Formula, Space group, System, lab value, Method, Remark, Highest zone-center phonon frequency [cm-1]
Ga4B3P7, Cm, -, -, PET-OMAD-S (machine-learned potential), without LO-TO splitting, 695
ordered Ge0.25Si0.75O2, Cmmm, (010)-plane biaxial strain: -3%, -, rigid-ion Morse (force field), without LO-TO splitting, 1080
TiSi, Cmmm, -, -, PBEsol, without LO-TO splitting, 365
ordered Ge0.25Si0.75, C2/m, -, "Ge0.25Si0.75 (diamond-type random alloy, Fd-3m): highest zone-centre phonon 502 cm⁻¹ (film, 300 K, Raman scattering)", PBEsol, without LO-TO splitting, 499
HgZnSSe, P3m1, -, -, PBE+U, without LO-TO splitting, 257
Sr2CaMoO6, I4/m, -, -, PBEsol, without LO-TO splitting, 793
4H-Ge, P63/mmc, (10-10)-plane biaxial strain: -1.5%, unstrained Ge (Fd-3m): highest zone-centre phonon 301 cm⁻¹ (Raman spectroscopy), GFN1-xTB (tight binding), without LO-TO splitting, 238
LaPbAlSnO6, F-43m, -, -, MACE-MPA-0 (machine-learned potential), without LO-TO splitting, 751
ordered Mg0.5Zn0.5TiO3, Cm, -, -, rigid-ion Morse (force field), doubtful: it relaxed to a cell whose proportions differ from the given one's by over 8%; without LO-TO splitting, 815
PbGeBr6, P312, on the lattice of PbSnBr6, -, r2SCAN+D3(BJ), without LO-TO splitting, 211
CaF2, P42/mnm, P = 2.5 GPa, "CaF2 (fluorite, Fm-3m) at ambient pressure: highest zone-centre phonon 323 cm⁻¹ (single crystal, 300 K, Raman spectroscopy)", PBEsol, without LO-TO splitting, 451
SrZrO3, Pm-3m, P = 20 GPa, -, rigid-ion Morse (force field), without LO-TO splitting, 1062